chalcopyrite ZnSiSb2 by r2SCAN+rVV10 -> incompressibility 60 GPa
BiInTeO6 [P-31c] by r²SCAN -> magnetic moment per atom 0.0 μ_B/atom
Pt5ZnP(0 0 1) [P4/mmm] by r²SCAN -> vacuum work function 5.4 eV
Al2TeSe2 [I41md] by r²SCAN -> modulus of rigidity 19 GPa, Young's modulus E 46 GPa
MgSb2O6 (magnesium antimonate) [P-31m] by r2SCAN+rVV10 -> incompressibility 134 GPa
YBiOSe2 [P4/nmm] by r2SCAN+D4 -> magnetic moment per atom 0.0 μ_B/atom
Zn5Te4Se [P3m1], Al at an interstitial site by r2SCAN+rVV10 (remark: with one Zn atom pushed out of its site, may include the filling of a band) -> insertion voltage V_ins (one Al atom added) -0.93 V
Cu2HgSiTe4 [I-4] by r2SCAN+rVV10 -> heat of formation -0.1 eV atom⁻¹
Hf3Zr6O(1 3 0) [Cmc2_1] by r²SCAN -> γ_surf 1.9 J m⁻²
CuSbS [Pnma] by r2SCAN+rVV10 -> magnetic moment per atom 0.0 μ_B/atom
Sc3Al [P6_3/mmc] by GGA-PBEsol -> modulus of rigidity 45 GPa, Young's modulus E 110 GPa
MnVO4 [Imma], neutral Mn monovacancy, Mn-rich by r2SCAN+U -> defect formation enthalpy ΔHf 7.3 eV
Cu2Al2Se3S(1 1 0) [C2] by r2SCAN+rVV10 (remark: from the mean of two faces 0.5 eV apart) -> electron affinity Eea calculated with a semilocal XC functional 3.71 eV, semilocal ionization energy 5.40 eV
D019 Ti3In [P63/mmc] by r2SCAN+rVV10 -> crystal elongation from the Wulff construction 1.05, particle flatness (Wulff model) 1, relative area of the most exposed facet family in the Wulff construction 42 %, mean specific surface energy of the Wulff polyhedron 2.10 J m⁻², formation energy of a 5-nanometer particle 0.103 eV atom⁻¹, sphericity of the Wulff shape 0.96
Cu2NiMn3O8 [P4_332] by r²SCAN -> maximum atomic magnetic moment μ_max 2.63 μB, spontaneous magnetization 0.58 T, ferromagnetic stabilization energy relative to the lowest competing magnetic order -35 meV per magnetic atom; vs experimental value: CuNi0.5Mn1.5O4 (alloy, spinel): saturation moment per atom 0.45 μB (4.2 K)
Zn2SnGeN4 [Pmn2_1], start: r²SCAN by GW (G0W0 from r2SCAN) -> theoretical bandgap 2.0 eV
Ga2GeSe [I-42d] by HSE -> theoretical bandgap 1.3 eV
orthorhombic lanthanum yttriate, Zn at an interstitial site by r2SCAN, against HSE06's band edges -> donor CTL below the CB minimum 2.12 eV, acceptor charge transition level referenced to the VBM 4.67 eV, ionisation energy of the defect's deepest level with respect to the closer band edge 2.12 eV
Gd2Te5 [Cmcm] by r2SCAN+rVV10 -> incompressibility 50 GPa
Co2Ni7 [P-31m] by r²SCAN -> maximum atomic magnetic moment μ_max 1.99 μB, spontaneous magnetization 1.08 T, modulus of the electron spin polarization P(EF) 73 %, ferromagnetic stabilization energy relative to the lowest competing magnetic order 36 meV per magnetic atom
RbCdCl3 (rubidium cadmium trichloride) [Pnma] by r2SCAN+rVV10 -> crystal density 3.80 g/cm3, energy relative to the most stable decomposition products -26 meV atom⁻¹, crystal binding energy relative to isolated atoms 3.05 eV atom⁻¹
NiSi2 [Fm-3m], (111) surface by the study of adsorption in BEEF-vdW (on RPBE's structures) -> BEEF-vdW error estimate for E_ads(H) 0.11 eV, σ(E_ads) of CO from the BEEF-vdW ensemble 0.12 eV, σ_BEEF-vdW(ΔE_ads(H) − ΔE_ads(CO)) 0.10 eV
Li5Ni3Sn2O10 [P1] by HSE -> magnetic moment per atom 0.0 μ_B/atom
HfTi3C4(1 0 0) [Pm-3m] by GGA-PBEsol -> γ_surf 1.9 J m⁻²
Cu2ZnGeSe2S2 [Pmn2_1] by HSE -> theoretical bandgap 1.5 eV; vs experimental value: Cu2ZnGeSe2S2 (alloy, I-4): band gap 1.69 eV (film, external quantum efficiency edge)
Zn16O15Te [Cm] by B3LYP -> cell volume per atom 13 Å^3/atom
GdClF2 [Cmcm] by r²SCAN -> crystal density 5.84 g/cm3, energy relative to the most stable decomposition products -2 meV atom⁻¹, crystal binding energy relative to isolated atoms 5.58 eV atom⁻¹
L12 Cu3Ag [Pm-3m], (111) surface by RPBE (remark: relaxed again to a volume 8% larger than its try's) -> E_ads of CO (RPBE) -0.49 eV, E_ads of COOH (RPBE) 0.01 eV, ΔE_CO* − ΔE_COOH* calculated with RPBE -0.50 eV
YTiPt6 [P4/mmm] by r²SCAN -> magnetic moment per atom 0.0 μ_B/atom
alpha-neodymium metaborate by r²SCAN -> heat of formation -3.0 eV atom⁻¹
Ge2Se3 [R-3m] by r²SCAN -> magnetic moment per atom 0.0 μ_B/atom
ZrTi4Be5 [P4/mmm] by r2SCAN+rVV10 -> magnetic moment per atom 0.0 μ_B/atom